formula & symmetry & system & theory & remark & result & experiment \\
\hline
ReNi$_2$Zn & Pmmm, orthorhombic & - & optB88-vdW & - & bulk modulus K 210 GPa & - \\
cubic ZrN & - & (001)-plane biaxial strain: +0.75% & AM05 & - & lowest zone-center optical phonon frequency (negative if imaginary) 479.3 1/cm & - \\
GeSiO$_4$ & P2, monoclinic & - & r2SCAN & - & ε(0) 5 & - \\
Sb & Im-3m & - & PBEsol & - & mass density 7.783 g/cm3; average nearest-neighbor distance 3.232 angstrom; lattice parameter a 3.732 angstrom; smallest separation between any antimony atom and another atom 3.232 angstrom & Sb (metallic, hexagonal, R-3m): density = 6.684 g/cm³ \\
WMoSe$_4$ & Pmma, orthorhombic & (100)-plane biaxial strain: +1% & GFN1-xTB (tight binding) & - & strain energy E$_s$ 2.134 meV atom⁻¹; mean in-plane normal stress in the tension-positive convention 1.739 GPa & - \\
zinc-blende AlP & - & -0.8% uniaxial deformation along [110] & B3LYP & - & theoretical minimum direct band gap 4.660 eV & unstrained AlP (zincblende, F-43m): smallest direct gap = 3.63 eV (4 K, optical) \\
TaWSe$_4$ & P$\bar{6}$m2, hexagonal & (0001)-plane biaxial strain: +0.5% & rev-vdW-DF2 & - & theoretical band gap E$_g$ 0.0 eV & - \\
wurtzite SiGe & P63mc & -2.4% uniaxial strain along [0001] & Tersoff (force field) & without LO-TO splitting & ω$_{max}$(Γ) 463 1/cm & Si0.5Ge0.5 (diamond-type random alloy, Fd-3m): highest zone-centre phonon = 490 cm⁻¹ (film, 300 K, Raman scattering) \\
Ga2PAs & R3m & on the lattice of In2PAs & PBE+D3 & without LO-TO splitting & ω$_{max}$(Γ) 264 1/cm & - \\
Sn$_4$SSe$_7$ & C2, monoclinic & - & r2SCAN & - & atomic volume 32 Å3/atom & - \\
Pb2CO3Br2 & P4/mbm & - & PBE & - & theoretical band gap E$_g$ 2.7 eV & - \\
BaMgC$_2$O$_6$ & R$\bar{3}$m, rhombohedral & - & PBEsol+D3(BJ) & - & formation energy per atom -2.3 eV per atom & formation enthalpy = -2351 kJ/mol, or -2.437 eV/atom (powder, 298.15 K, temperature dependence of the solubility product) \\
Fe & I4/mmm & - & AM05 & - & atomic volume 10 Å3/atom & Fe (Im-3m): volume = 11.70 Å³/atom (8 K, diffraction) \\
SnGeSi$_2$O$_8$ & Cmm2, orthorhombic & (100)-plane biaxial strain: +0.8% & PBEsol & - & distance from tin to the furthest atom in its first coordination sphere 2.042 angstrom; strain along the (100) plane normal -0.316 % & - \\
Si$_3$C$_2$Ge & Cm, monoclinic & under biaxial strain of +1.5% in the (001) plane, other dimensions fixed & PET-MAD-S 1.6 (machine-learned potential) & - & strain energy E$_s$ 6.282 meV atom⁻¹; mean in-plane normal stress in the tension-positive convention 4.847 GPa & - \\
MnCo2 & P-3m1 & at 2.5 GPa & PBEsol & - & theoretical band gap E$_g$ 0.0 eV & - \\
Ba2YNbO6 & P4/mmm & - & HSE06@PBE & - & theoretical minimum direct band gap 2.240 eV & Ba2YNbO6 (Fm-3m): band gap = 3.8 eV (powder, diffuse reflectance) \\
LiMgAlF$_6$ & P$\bar{3}$1c, trigonal & - & PBE & - & atomic volume 10 Å3/atom & - \\
Sn$_3$S$_4$Se$_2$ & - & two-dimensional crystal & PBEsol & - & directional harmonic mean hole mass ⟨1/m$_h$*⟩⁻¹ 0.467 m₀ & - \\
MgCdCo$_4$O$_6$ & Cm, monoclinic & - & CHGNet 0.3.0 (machine-learned potential) & not the ground state & lowest zone-center optical phonon frequency (negative if imaginary) 77.42 1/cm & - \\
MoSeTe & P$\bar{6}$m2, hexagonal & - & HSE06@PBE & - & theoretical minimum direct band gap 1.024 eV & - \\
Au & I4/mmm, tetragonal & - & PET-MAD-S 1.6 (machine-learned potential) & - & atomic volume 18 Å3/atom & Au (Fm-3m): volume = 16.88 Å³/atom (293 K, diffraction) \\
Ca2BiTaO6 & P4/mmm & on the lattice of Sr2BiTaO6 & PBE & - & average nearest-neighbor distance 2.243 angstrom; mean Ca-site bond distance (CN = 12) 3.029 angstrom & - \\
SiP & - & two-dimensional crystal, in-plane ε$_{xx}$ = ε$_{yy}$ = -2% & LAK & - & E$_{vac}$ − E$_{VBM}$ 6.2 eV & - \\
Cd$_2$AsH & P4/mmm, tetragonal & - & PBEsol & without LO-TO splitting & ω$_{max}$(Γ) 551 1/cm & - \\
ScZnInO4 & R3m & +1.5% shear strain between [0001] and [1-100] & PBE & - & directional harmonic mean hole mass ⟨1/m$_h$*⟩⁻¹ 2.004 m₀; strain energy E$_s$ 0.473 meV atom⁻¹; shear stress 0.759 GPa & - \\
Sr$_3$V$_7$B$_2$ & P6$_3$/mmc, hexagonal & - & PBE & - & atomic volume 19 Å3/atom & - \\
Ba5Bi3 & P63/mcm & - & PBEsol & - & atomic volume 44 Å3/atom & - \\
Ge$_5$Si$_3$ & R3m, rhombohedral & under biaxial strain of +3% in the (0001) plane, other dimensions fixed & LDA & - & mean in-plane normal stress in the tension-positive convention 5.410 GPa & - \\
MgCd$_2$Te$_3$ & Imm2, orthorhombic & - & PBEsol & doubtful & ε(0) 10 & - \\
FeS & P4/nmm, tetragonal & (001)-plane biaxial strain: +0.8% & LDA & doubtful: differences from other cells or methods may come from unequal k-meshes, smearings or other settings & lowest zone-center optical phonon frequency (negative if imaginary) 262.1 1/cm & - \\
Ga$_2$AlAs$_3$ & Imm2, orthorhombic & +1.6% uniaxial deformation along [010] & GW (G₀W₀@PBEsol) & - & theoretical band gap E$_g$ 1.6 eV & - \\